First-principles data

* ErPSe4 (space group I41/amd): r2SCAN+SOC calculated energy gap 0.00 eV
* SrMnIn3 (space group Pm-3m), +2% uniaxial strain along [001], other dimensions held: r2SCAN+rVV10 calculated energy gap 0.00 eV
* monoclinic Pt$_{3}$Se$_{8}$Ta (space group C2/m, No. 12), pressurized to 4 GPa: mBEEF calculated energy gap 0.00 eV
* tetragonal CdN$_{2}$Ti (space group I4$_{1}$/amd, No. 141): r2SCAN+rVV10 (remark: doubtful: the gap is so narrow that the bands may be crossed or inverted) calculated energy gap 0.07 eV
* BaRuNi3O8 (space group R-3m): r2SCAN (remark: doubtful: the gap is so narrow that the bands may be crossed or inverted) calculated energy gap 0.03 eV
* trigonal AlGa$_{2}$NSb$_{2}$ (space group P3m1, No. 156): TPSS calculated energy gap 0.00 eV
* tetragonal CaGa$_{2}$GePd (space group I4mm, No. 107): GAM calculated energy gap 0.00 eV
* tetragonal ordered CuS$_{0.25}$Te$_{0.75}$ (space group P4mm, No. 99): HSE06 calculated energy gap 0.00 eV
* monoclinic Ag$_{3}$Co$_{3}$Cu (space group Cm, No. 8): HISS calculated energy gap 0.00 eV
* tetragonal Mg$_{2}$Y$_{3}$ (space group P4/mmm, No. 123), pressurized to 4.5 GPa: revTPSS calculated energy gap 0.00 eV
* orthorhombic CaGa$_{2}$Se$_{2}$Te$_{2}$ (space group Cccm, No. 66): SCAN+rVV10 calculated energy gap 1.13 eV
* CuCd2GaSe4 (space group Pmn21): evGW@r2SCAN calculated energy gap 0.99 eV
* tetragonal Al$_{3}$Mo$_{2}$ (space group I4/mmm, No. 139), -2.4% (001) biaxial strain: HISS calculated energy gap 0.00 eV
* triclinic NbO$_{10}$V$_{3}$ (space group P1, No. 1), pressurized to 6 GPa: AM05 calculated energy gap 1.30 eV
* triclinic AgScSe$_{4}$Sn$_{2}$ (space group P$\bar{1}$, No. 2), ordered, space group P2/m: M11 calculated energy gap 4.70 eV
* monoclinic CaCoO$_{8}$S$_{2}$ (space group C2/m, No. 12), uniaxial strain ε = -0.5% along [100]: GW (G0W0@HSE06) calculated energy gap 7.73 eV
* hexagonal ordered Hf$_{0.5}$Zr$_{0.5}$N (space group P$\bar{6}$m2, No. 187), P3m1 starting geometry: optB88-vdW calculated energy gap 0.00 eV
* trigonal Hg$_{3}$Mg$_{3}$Se$_{4}$Te$_{2}$ (space group P3m1, No. 156): EV93 (remark: doubtful: so small a gap may close between the k-points) calculated energy gap 0.05 eV
* cubic Ca$_{2}$FeHfO$_{6}$ (space group Fm$\bar{3}$m, No. 225): rMS-RPBEl calculated energy gap 0.00 eV
* delafossite AgAlO2 (space group R-3m), -2.4% uniaxial strain along [1-100]: DSH calculated energy gap 3.28 eV [measured: unstrained AgAlO2 (R-3m): optical gap = 3.6 eV (powder, diffuse reflectance)]
* monoclinic C$_{5}$H$_{12}$N$_{2}$S (space group P2$_{1}$/c, No. 14), pressurized to 0.5 GPa: HSE06+D3(BJ) (remark: doubtful: the cell isn't fully relaxed) calculated energy gap 5.09 eV
* tetragonal triiron boride (Fe$_{3}$B) (space group I$\bar{4}$2m, No. 121), -2.4% (100) biaxial strain: HISS calculated energy gap 0.00 eV
* monoclinic C$_{2}$H$_{4}$N$_{2}$S$_{2}$ (space group P2$_{1}$/c, No. 14), pressurized to 3 GPa: r2SCAN+D4 calculated energy gap 2.37 eV
* MnFe4Pt3Pd4 (space group Pmmm), +4.5% shear strain between [100] and [010]: v2-sregTM (remark: not the ground state) calculated energy gap 0.00 eV
* beta-stannous selenide, pressurized to 2 GPa: LDA (VWN) calculated energy gap 0.00 eV [measured: SnSe (Pnma) at ambient pressure: band gap = 0.88 eV (polycrystal, 95% dense, UV-Vis-NIR reflectance)]
* rhombohedral borane trimethylamine complex (C$_{3}$H$_{12}$BN) (space group R3m, No. 160), pressurized to 3 GPa: HSE06+D3 calculated energy gap 8.11 eV
* trigonal HgS$_{2}$TeZn$_{2}$ (space group P3m1, No. 156): r2SCAN calculated energy gap 0.00 eV
* LiAgIn2Se4 (space group I-4), +2% biaxial strain in the (100) plane: HSE06 calculated energy gap 1.69 eV
* AuGe4P2 (space group C2/m): r2SCAN calculated energy gap 0.00 eV
* orthorhombic niobium monoarsenide (NbAs) (space group Pnma, No. 62): HSE12 calculated energy gap 0.00 eV [measured: NbAs (I41md): band gap = 0 eV (a metal, no gap)]
* orthorhombic GaV (space group Cmcm, No. 63): vdW-DF3-opt2 calculated energy gap 0.00 eV [measured: GaV (phase not stated): band gap = 0 eV (a metal, no gap)]
* tetragonal CoIr$_{2}$Zn (space group P4mm, No. 99): PBEsol+DMFT calculated energy gap 0.00 eV